SiC: 4H-SiC with 2 Al, 1 C and 1 N added, and 2 Si removed, in charge state −2, structure 7d1283
functional: PBEsol
energy from the start: -0.60 eV

CaNiH3 (Pm-3m)
functional: r²SCAN+rVV10
density: 3.98 g/cm³
energy above competing phases: -51 meV/atom
cohesive energy: 3.36 eV/atom
states at Fermi level: 0.16 per eV per atom

trigonal Ni₂Pt₆Al (No. 162)
functional: DFT-PBE
volume: 14.5 Å³ per atom

rhombohedral LiInO₂ (No. 166)
functional: DFT-HSE06
calculated band gap: 3.98 eV
measured: LiInO2 (I41/amd): optical gap 4.0 eV (from a Tauc plot, at an unstated temperature, by diffuse reflectance, on a powder)

CsBa2Br3Cl2 (P21/c)
functional: an estimate of Eu²⁺'s light (r²SCAN+U ΔSCF and a learned potential's force constants, scaled to measurement)
estimated energy of Eu²⁺'s 5d-4f emission: 2.90 eV

orthorhombic Sr₂Pd₂Al (No. 71)
functional: DFT-PBE
formation energy: -0.66 eV per atom

Y₃Si₅/Si interface at a doping concentration of 2.05 × 10²⁰ cm⁻³
functional: PBE
electron barrier: 0.0499 eV
work of separation: 2.64 J/m²
Fermi level's depth in the slab's own bands: 0.00 eV
log10 of the n-type contact resistivity: -9.22 Ω cm²

ZrNbC2 (R-3m)
functional: DFT-r2SCAN
magnetic moment: 0.00 μB per atom

NpAl3 (Pm-3m)
functional: DFT-r2SCAN
volume: 19.4 Å³ per atom

CAN-type SiO2 with 12 CH2 bridges
functional: r²SCAN-D4
density: 1.64 g/cm³

tetragonal LaCuSbAs (No. 129)
functional: DFT-PBEsol
density: 7.52 g/cm³
states at Fermi level: 0.19 per eV per atom

Al2O3: the α-Al2O3(0001) surface with 1 O and 3 H added, structure 31d28d
functional: PBEsol
energy from the start: -0.84 eV

monoclinic U₂SiSb (No. 12)
functional: DFT-r2SCAN
formation energy: -0.50 eV per atom

monoclinic TlBaOBr (No. 12)
functional: rev-vdW-DF2
density: 5.81 g/cm³

orthorhombic NbRh (No. 51)
functional: r²SCAN+rVV10
volume: 15.6 Å³ per atom
measured: volume 15.25 Å³/atom (diffraction)

monoclinic CoSn₂TaS₈ (No. 6)
functional: r²SCAN+rVV10
density: 4.87 g/cm³
energy above competing phases: 41 meV/atom
cohesive energy: 4.39 eV/atom

trigonal Ba₃HfTi₂O₉ (No. 164)
functional: r²SCAN+rVV10
formation energy: -3.56 eV per atom

CaW2Al4 (I4/mmm)
functional: DFT-r2SCAN
formation energy: -0.19 eV per atom

tetragonal CsPt₄Al₄ (No. 87), (100) facet
functional: DFT-r2SCAN
work function: 3.08 eV

tetragonal MnGaGe (No. 129)
functional: DFT-r2SCAN
volume: 16.2 Å³ per atom

rhombohedral SnGeO₃ (No. 148)
functional: DD-r²SCANH with spin-orbit coupling
calculated band gap: 3.54 eV

rhombohedral LiMgH₃ (No. 161)
functional: DD-RSH-CAM
calculated band gap: 6.40 eV

orthorhombic CsNa₂BO₃ (No. 59)
functional: PET-MAD corrected by r²SCAN, by classical dynamics
remark: an upper limit
log10 of Na's tracer diffusion coefficient (or its upper limit) at 600 K with 2% of its sites empty, in dynamics under a potential corrected by DFT: -7.43 cm²/s
log ionic conductivity of Na (or its upper limit) at 600 K with 2% of its sites empty: -2.67 log₁₀ of S/cm

orthorhombic Hf₂Ga₃Bi (No. 63)
functional: DFT-r2SCAN
magnetic moment: 0.00 μB per atom